According to DFT (r2SCAN), AlInN2 (Pmn21, #31) (uniaxial strain ∥ [010]: -0.8%) has a length of lattice vector a of 3.304 Å, a b of 5.814 Å, a cell parameter along the c axis of 5.293 Å, a ρ_calc of 5.546 g/cm3, a mean nearest-neighbour distance of 1.942 Å and a d_min(N–first shell) of 1.859 Å.
According to DFT-PBEsol, BaS3 (Aea2, #41) (uniaxial strain ∥ [010]: +1.2%) (remark: doubtful) has a mean clamped-ion dielectric constant of 5.399 and a long-wavelength index of refraction (isotropic average) of 2.324.
At the RPA@r2SCAN level, CsCuC2 (P4/mmm) shows a formation enthalpy of 0.18 eV/atom.
According to HSE03+SOC, Sn2BiNaO6 (R3, #146) has a lowest ω_opt(Γ) (< 0 if imaginary) of 114.6 1/cm.
According to DFT-PBEsol, plattnerite (PbO2) (remark: without LO-TO splitting) has a highest Γ-point phonon frequency of 615 1/cm. In experiments on PbO2 (P42/mnm), the highest zone-centre phonon is 653 cm⁻¹ (Raman).
At the PET-MAD-S 1.6 (machine-learned potential) level, Al7P2As3Sb2 (R3m) shows a Voigt–Reuss–Hill shear modulus of 36.99 GPa, a VRH-averaged elastic modulus E of 93.20 GPa, a C11 of 117.5 GPa, a C12 of 40.26 GPa, a C13 of 32.67 GPa and a C33 of 135.9 GPa.
At the hybrid DFT (HSE06) level, Ag2Y2Se3S (Cm, #8) (pressure: 6 GPa) shows a calculated lowest direct bandgap of 2.338 eV.
According to DFT (r2SCAN), Ga3AlO4F4 (P-6m2, #187) has a bulk modulus of 172 GPa.
According to hybrid DFT (HSE06), Sn2AgCuN2O2 (Pm, #6) (at the lattice parameters of CuAgGe2N2O2) (remark: doubtful) has a calculated band gap of 0.81 eV.
According to DFT (r2SCAN), Pt2CuAl2 (P3m1) has a room-temperature resistivity of 14.6 micro-ohm cm.
According to DFT (r2SCAN), Ru5Ti3 (P-6m2, #187) (at the lattice parameters of Mo3Ru5) has a N(E) within ~0.2 eV of EF of 1.045 states/eV per atom.
According to hybrid DFT (HSE06), K4RbCsTe2H2 (I4/mmm, #139) (remark: doubtful: it includes the strain energy of another functional's geometry) has a mixing energy relative to RbK2TeH and CsK2TeH in the P4/mmm structure of 0.223 meV/atom.
According to hybrid DFT (HSE06), Zr2HfSc3P6 (C2/m, #12) has an atomic volume of 18.3 Å³/atom.
At the MACE-MPA-0 (machine-learned potential) level, ZnNiYSi2 (I-4m2, #119) shows a formation enthalpy of -0.66 eV/atom.
According to DFT (r2SCAN), Sc2CuAgSe4 (Cm) has a calculated band gap of 1.18 eV.
According to WC, Pd5Ti3 (P4/mmm, #123) has a N(E) within ~0.2 eV of EF of 0.701 states/eV per atom.
According to BEEF-vdW, Ni2InAuSn2 (P-4m2) (on the lattice of Cu2InAuSn2) has a N(E) within ~0.2 eV of EF of 0.613 states/eV per atom.
At the DFT-PBEsol level, sphalerite ZnSe (pressure: 1 GPa) (remark: without LO-TO splitting) shows a highest Γ-point phonon frequency of 214 1/cm. Measurements on ZnSe (zincblende, F-43m) at ambient pressure find a highest zone-centre phonon of 207 cm⁻¹ (Raman scattering).
According to r2SCAN+rVV10, Sc2Se3 (Pnma, #62) has a formation enthalpy of -1.88 eV/atom.
According to DFT-PBEsol, TlKO2 (P-3m1, #164) has an average electron effective mass of 0.30 m_0.
According to DFT (r2SCAN), Rh3Ca2As (R-3m, #166) (under biaxial strain of +1% in the (0001) plane) (remark: without LO-TO splitting) has a highest Γ-point phonon frequency of 259 1/cm.
According to DFT-PBEsol, NiSrGe3 (I4mm, #107) has a bulk resistivity × MFP, basal plane of 14.00 10⁻¹⁶ Ω m², a ρλ along the c-axis of 20.32 10⁻¹⁶ Ω m², a Poisson's ratio νH in the Hill approximation of 0.274, a longitudinal acoustic velocity (polycrystalline average) of 4.728 km/s, an isotropic aggregate VS of 2.637 km/s and a θD from the mean sound velocity of 330.1 K.
According to DFT-PBEsol, GaCu2Mg (Fm-3m, #225) has a N(E) within ~0.2 eV of EF of 0.208 states/eV per atom, a mean Fermi speed of 12.38 10⁵ m/s, a Voigt–Reuss–Hill shear modulus of 39.10 GPa, a VRH-averaged elastic modulus E of 104.2 GPa, a C11 of 124.2 GPa and a C12 of 93.64 GPa.
According to DFT (r2SCAN), Al2In2As3Sb (Amm2, #38) has an atomic volume of 27.1 Å³/atom.
At the vdW-DF-cx level, Ag2Zn3Sr (P6/mmm, #191) shows a N(E) within ~0.2 eV of EF of 0.472 states/eV per atom.
According to TASK, Ga4Se3S (P63mc, #186) (biaxially strained by +2.4% in the (0001) plane, cell otherwise fixed) has a calculated band gap of 1.86 eV.
At the DFT (r2SCAN) level, ZnMg3O4 (P-6m2, #187) (pressure: 3 GPa) shows a (V − V0)/V0 of -1.956 %.
According to EAM (force field), Ni7Co (Fm-3m, #225) has a Voigt–Reuss–Hill shear modulus of 82.61 GPa, a VRH-averaged elastic modulus E of 214.9 GPa, a C11 of 241.4 GPa, a C12 of 149.1 GPa, a C44 of 121.9 GPa and a Poisson's ratio νH in the Hill approximation of 0.301.
According to DFT-PBEsol, Hf2S (P63/mmc, #194) has an atomic volume of 18.8 Å³/atom.
At the HISS+SOC level, hexagonal Ge2Bi2Te5 (P-3m1, #164) shows a calculated lowest direct bandgap of 0.199 eV.
According to DFT (r2SCAN), CdBeSe2 (Cm, #8) has a formation enthalpy of -0.80 eV/atom.
At the GFN1-xTB (tight binding) level, AlInP2 (P3m1, #156) (biaxially strained by +3% in the (0001) plane, cell otherwise fixed) shows a strain energy Es of 19.76 meV/atom and an average in-plane normal stress (+ tensile, − compressive) of 4.156 GPa.